Calculated properties

Compound; Space group; Functional; Result; observed
Ga4Al4PNSb6; I-42m; PBEsol; "density 4.831 g/cm³; mean distance to the nearest neighbour 2.447 Å; lattice constant a 5.856 Å; lattice constant c 23.30 Å; mean distance from P to its 4 nearest neighbours 2.568 Å; mean distance from N to its 4 nearest neighbours 2.070 Å"; -
tetragonal Cs₂PtCl₅F; No. 107; r2SCAN; "density 4.095 g/cm³; mean distance to the nearest neighbour 2.531 Å; lattice constant a 7.154 Å; lattice constant c 10.41 Å; mean distance from F to its nearest neighbour 1.981 Å; mean distance from Cl to its nearest neighbour 2.329 Å"; -
orthorhombic Hf₂ZrTiO₈; No. 21; r2SCAN; "density 6.460 g/cm³; mean distance to the nearest neighbour 2.005 Å; lattice constant a 5.566 Å; lattice constant b 10.34 Å; lattice constant c 5.575 Å; mean distance from Ti to its 6 nearest neighbours 1.985 Å"; -
rhombohedral Al₃In₃WO₁₂; No. 146; r2SCAN; "density 6.383 g/cm³; mean distance to the nearest neighbour 1.915 Å; lattice constant a 9.259 Å; lattice constant c 8.424 Å; mean distance from Al to its 6 nearest neighbours 2.038 Å; mean distance from In to its 6 nearest neighbours 2.193 Å"; -
triclinic SiGe₃N₄O₂; No. 1; LDA; "density 4.252 g/cm³; mean distance to the nearest neighbour 1.721 Å; lattice constant a 5.020 Å; lattice constant b 5.387 Å; lattice constant c 5.392 Å; mean distance from Si to its 4 nearest neighbours 1.696 Å"; -
trigonal FeNi₂Al₃; No. 164; PBEsol; "density 6.057 g/cm³; mean distance to the nearest neighbour 2.447 Å; lattice constant a 4.034 Å; lattice constant c 4.944 Å; mean distance from Fe to its 8 nearest neighbours 2.469 Å; mean distance from Ni to its 8 nearest neighbours 2.472 Å"; -
rhombohedral ordered PdTe₀.₂₅Se₁.₇₅; No. 146; r2SCAN; "density 7.343 g/cm³; mean distance to the nearest neighbour 2.493 Å; lattice constant a 8.911 Å; lattice constant c 10.91 Å; mean distance from Te to its 4 nearest neighbours 2.640 Å; mean distance from Se to its 4 nearest neighbours 2.584 Å"; -
InAlB4N6; Cm; PBEsol; "density 4.706 g/cm³; mean distance to the nearest neighbour 1.636 Å; lattice constant a 10.64 Å; lattice constant b 2.762 Å; lattice constant c 6.668 Å; β of the conventional cell 104.3 °"; -
NaGaTe2; I-42d; PBEsol; "density 4.380 g/cm³; mean distance to the nearest neighbour 2.736 Å; lattice constant a 7.174 Å; lattice constant c 10.25 Å; mean distance from Na to its 4 nearest neighbours 3.102 Å"; -
monoclinic GeSn₄SiN₈; No. 6; PBE; "density 5.368 g/cm³; mean distance to the nearest neighbour 1.907 Å; lattice constant a 8.581 Å; lattice constant b 3.303 Å; lattice constant c 8.611 Å; β of the conventional cell 119.4 °"; -
tetragonal ZrSnO₄; No. 88; PBEsol; "density 6.711 g/cm³; mean distance to the nearest neighbour 2.009 Å; lattice constant a 5.069 Å; lattice constant c 10.55 Å; mean distance from Sn to its 4 nearest neighbours 1.985 Å"; -
tetragonal Th₂SiGeO₈; No. 119; r2SCAN; "density 6.875 g/cm³; mean distance to the nearest neighbour 1.809 Å; lattice constant a 7.210 Å; lattice constant c 6.437 Å; mean distance from Ge to its 4 nearest neighbours 1.749 Å; mean distance from Si to its 4 nearest neighbours 1.644 Å"; -
monoclinic MgCdZnO₃; No. 12; PBEsol; "density 6.401 g/cm³; mean distance to the nearest neighbour 2.115 Å; lattice constant a 9.896 Å; lattice constant b 4.470 Å; lattice constant c 6.171 Å; β of the conventional cell 108.0 °"; -
monoclinic AlNi₅; No. 12; PBE; "density 7.939 g/cm³; mean distance to the nearest neighbour 2.498 Å; lattice constant a 4.338 Å; lattice constant b 7.561 Å; lattice constant c 4.329 Å; β of the conventional cell 109.2 °"; -
cubic Cs₃Ba; No. 225; PBEsol; "density 2.452 g/cm³; mean distance to the nearest neighbour 4.903 Å; lattice constant a 11.32 Å; mean distance from Ba to its 8 nearest neighbours 4.903 Å; mean distance from Cs to its 8 nearest neighbours 4.903 Å"; -
rhombohedral Y₂AlGaO₆; No. 148; PBEsol; "density 5.863 g/cm³; mean distance to the nearest neighbour 1.963 Å; lattice constant a 5.346 Å; lattice constant c 12.72 Å; mean distance from Al to its 6 nearest neighbours 1.890 Å; mean distance from Ga to its 6 nearest neighbours 1.965 Å"; -
triclinic Na₆B₂Se₅S; No. 1; r2SCAN; "density 3.029 g/cm³; mean distance to the nearest neighbour 2.345 Å; lattice constant a 6.875 Å; lattice constant b 6.992 Å; lattice constant c 8.618 Å; mean distance from S to its nearest neighbour 1.806 Å"; -
cubic AlB₃N₄; No. 215; PBE; "density 3.386 g/cm³; mean distance to the nearest neighbour 1.646 Å; lattice constant a 3.840 Å; mean distance from B to its 4 nearest neighbours 1.626 Å; mean distance from Al to its 4 nearest neighbours 1.785 Å"; -
cubic ordered Al₀.₂₅In₀.₇₅N; No. 215; PBEsol; "density 6.305 g/cm³; mean distance to the nearest neighbour 2.007 Å; lattice constant a 4.829 Å; mean distance from Al to its 4 nearest neighbours 1.919 Å; mean distance from In to its 4 nearest neighbours 2.154 Å"; -
cubic ordered Hf₀.₇₅Zr₀.₂₅C; No. 221; r2SCAN; "density 11.09 g/cm³; mean distance to the nearest neighbour 2.329 Å; lattice constant a 4.658 Å; mean distance from Hf to its 6 nearest neighbours 2.329 Å; mean distance from Zr to its 6 nearest neighbours 2.329 Å"; -
cubic Ba₂ZrTiO₆; No. 225; LDA; "density 6.421 g/cm³; mean distance to the nearest neighbour 2.154 Å; lattice constant a 8.079 Å; mean distance from Zr to its 6 nearest neighbours 2.074 Å; mean distance from Ti to its 6 nearest neighbours 1.965 Å"; -
orthorhombic Zr₃CN₂; No. 71; PBE; "density 6.969 g/cm³; mean distance to the nearest neighbour 2.308 Å; lattice constant a 3.280 Å; lattice constant b 4.627 Å; lattice constant c 9.852 Å; mean distance from N to its 6 nearest neighbours 2.324 Å"; -
orthorhombic GeS₂; No. 43; PBE; "density 2.576 g/cm³; mean distance to the nearest neighbour 2.247 Å; lattice constant a 11.12 Å; lattice constant b 22.98 Å; lattice constant c 8.281 Å; mean distance from S to its 2 nearest neighbours 2.250 Å"; density = 3.01 g/cm³ (orthorhombic), a = 11.66, b = 22.34, c = 6.86 Å (diffraction, on the paper's own axes)
orthorhombic MoW₂O₉; No. 65; PBE; "density 5.508 g/cm³; mean distance to the nearest neighbour 1.912 Å; lattice constant a 7.444 Å; lattice constant b 12.87 Å; lattice constant c 3.823 Å; mean distance from W to its 6 nearest neighbours 1.914 Å"; -